First-principles data

Q: What does DFT (PBEsol) give for PbSiGe<sub>2</sub> in R3m (lattice fixed to that of SnSiGe<sub>2</sub>)?
A: The nearest-neighbor distance averaged over all atoms is 2.447 Å and the mean distance between the lead site and the 4 closest atoms is 2.621 Å.

Task: estimate the rSCAN result for rhombohedral KNbO<sub>3</sub> in R3m.
Answer: atomic volume 12.9 Å^3/atom
In experiments on KNbO3 (P4mm), the volume is 12.98 Å³/atom (diffraction).

Q: What does optB88-vdW give for ordered W<sub>0.25</sub>Mo<sub>0.75</sub>Te<sub>2</sub> in Pmm2 (uniaxial ε_[001] = +2%, ε<sub>⊥</sub> = 0)?
A: The calculated minimum direct band gap is 0.883 eV.

Task: estimate the DFT (PBE) result for SnGeSiN<sub>4</sub> in Pm (-1.2% biaxial strain parallel to (100)).
Answer: calculated band gap E<sub>g</sub> 1.87 eV

Task: estimate the DFT (PBEsol) result for GeZr2TiO8 in C2/m.
Answer: calculated band gap E<sub>g</sub> 1.48 eV

Task: estimate the TPSS result for FeNbO2S2 in Pm (at 8 GPa).
Answer: near-Fermi-level density of states (DOS, window half-width ≈ 0.2 eV) 0.149 states/eV per atom, DOS spin polarization near E<sub>F</sub> -97.58 % and maximum spin magnetic moment on a single atom 0.912 μ_B

Task: estimate the r2SCAN meta-GGA result for the cobalt nickel germanide CoNiGe<sub>2</sub> in Pmn2<sub>1</sub> (+2% biaxial strain parallel to (001)).
Answer: near-Fermi-level density of states (DOS, window half-width ≈ 0.2 eV) 0.369 states/eV per atom

Task: estimate the rev-vdW-DF2 result for HfO2 in Pca21.
Answer: average electron effective mass 1.96 mₑ

Q: What does PBE+U give for the potassium thallium vanadium oxide KTl<sub>6</sub>VO<sub>6</sub> in R-3m?
A: The heat of formation is -1.08 eV atom⁻¹.

Task: estimate the r2SCAN meta-GGA result for face-centered cubic Sb.
Answer: near-Fermi-level density of states (DOS, window half-width ≈ 0.2 eV) 0.681 states/eV per atom and mean magnitude of the group velocity on the Fermi surface 14.18 10⁵ m/s

Task: estimate the PET-OMAD-S (machine-learned potential) result for HfNbCN in P3m1.
Answer: bulk modulus 265 GPa

Q: What does rVV10 give for the lead bismuth tantalum oxide Pb<sub>2</sub>BiTaO<sub>6</sub> in Pmm2?
A: The atomic volume is 17.3 Å^3/atom.

Q: What does DFT-LDA give for the iron cobalt boride Fe<sub>5</sub>Co<sub>3</sub>B<sub>4</sub> in Cm (-2.4% biaxial strain parallel to (010))?
A: The unit cell dimension a is 6.763 Å, the unit-cell edge length b is 4.199 Å, the length of lattice vector c is 6.822 Å, the density is 8.559 g/cm3, the nearest-neighbor distance averaged over all atoms is 2.064 Å and the shortest Co nearest-neighbour distance is 2.057 Å.

Q: What does r2SCAN meta-GGA give for L10 TiGa in P4/mmm (uniaxial ε_[001] = +2.4%, ε<sub>⊥</sub> = 0)?
A: The near-Fermi-level density of states (DOS, window half-width ≈ 0.2 eV) is 0.619 states/eV per atom, the mean magnitude of the group velocity on the Fermi surface is 4.700 10⁵ m/s, the elastic strain energy is 4.624 meV per atom and the uniaxial stress (tension positive) is 4.582 GPa.

Task: estimate the PET-OMat-S (machine-learned potential) result for CoHfO3 in R-3.
Answer: bulk modulus 151 GPa

Task: estimate the SevenNet-0+D3(BJ) (machine-learned potential) result for the lanthanum yttrium aluminum oxide LaYAl<sub>2</sub>O<sub>6</sub> in I-42m (+0.8% uniaxial strain parallel to [100]).
Answer: atomic volume 10.6 Å^3/atom